Computed values

Formula & Space group & System & Method & Cell volume per atom [Å^3/atom] & observed \\
\hline
TaTiAl6 & Cmmm & - & EAM (force field) & 17 & - \\
rhombohedral bismuth & - & under 1 GPa & r2SCAN meta-GGA & 35 & Bi (R-3m) at ambient pressure: volume = 35.38 Å³/atom (diffraction) \\
rock-salt LiCl & Fm-3m & - & WC & 16 & volume = 17.00 Å³/atom (diffraction) \\
ordered In0.25Al0.75P0.5As0.5 & P-4m2 & - & DFT (PBEsol) & 23 & - \\
CaAlSiH & P3m1 & (0001) biaxial strain, ε = -3% & PET-OMAD-S (machine-learned potential) & 16 & - \\
zinc-blende boron phosphide & F-43m & ε_[111] = +2%, uniaxial & DFT-LDA & 12 & unstrained BP (F-43m): volume = 11.68 Å³/atom (diffraction) \\
ordered Sc0.5Al0.5N & R3m & - & DFT (PBEsol) & 12 & - \\
ordered Al0.75Ga0.25Sb & P-43m & - & PET-OMAD-S (machine-learned potential) & 29 & - \\